DFT results

crystal	symmetry	case	method	V/N [Å³/atom]	observed
Sc₂RuNi	#123	at 20 GPa	SevenNet-0 (machine-learned potential)	14.5	-
AlN	#136	under uniaxial strain of -3% in the [110] direction	r2SCAN	10.6	unstrained AlN (P63mc): volume = 10.43 Å³/atom (diffraction)
NaVOBr3Cl	P1	-	rVV10	23.9	-
KNa₂Au₃SbP	#160	-	revPBE0	26.3	-
Ga₇PSb₆	#119	-	r2SCAN+SOC	27.5	-
MgVGe	P4/nmm	at 2 GPa	r2SCAN+SOC	16.3	-
VNi₆Cd	#123	-	N12	11.6	-
NaAlO₂	#122	-	PBEsol	12.3	-
Sr₃ZnO₄	#65	-	AM05	15.4	-
CdTi5	P-6m2	at 10 GPa	OFR2	16.2	-
ZrHf2O	Cmmm	-	vdW-DF2	18.4	-
LaPtInGa2	F222	-	HISS	20.7	-
Zr₂CSn	#166	-	PBEsol	17.7	-
NiAs-type BaO	#194	under uniaxial strain of -1.2% in the [11̄00] direction	B3LYP	21.2	-
Sn₃S	#167	-	HSE06	25.9	-
Mg₂AuAg	#225	initial space group: Fm-3m	OFR2	17.2	-
Pd2HgCu3	P4/mmm	-	r2SCAN+SOC	14.1	-
ScInN₂	#129	ε_biax = +0.75% in the (001) plane	r2SCAN	12.2	-
Ta₅Pd₂	#139	-	MACE-MPA-0 (machine-learned potential)	17.3	-
Mn₂CoGa	#216	ε_biax = +0.8% in the (111) plane	MS-PBEl	12.9	-
Li₂O	#136	under uniaxial strain of -1.5% in the [100] direction	vdW-DF-C09	9.8	unstrained Li2O (Fm-3m): volume = 8.19 Å³/atom (diffraction)
Ti₆C	#65	-	r2SCAN	15.6	-
Ta3VRh4	I4/mmm	-	PET-OMat-S (machine-learned potential)	15.4	-
Ba2SrInN	P4/mmm	-	r2SCAN	33.0	-
TiSe	#194	under uniaxial strain of -1% in the [0001] direction	rMS-RPBEl	17.1	unstrained TiSe (P63/mmc): volume = 17.06 Å³/atom (diffraction)
CaFe2O4-type SrIn₂O₄	-	-	r2SCAN+rVV10	13.2	volume = 13.10 Å³/atom (diffraction)
LiBa₂AgAs₂	#187	-	PBE0-1/3	27.3	-
Au₂InBS₄	#82	-	HSE06	19.8	-
Sc₂Pt₃Al	#166	-	HSE12s+SOC	16.7	-
Y₂PdCd	#123	-	r2SCAN	23.7	-
KBrF₂	#194	-	LDA	21.7	-
TaRu₄Al₃	#123	-	SCAN	13.7	-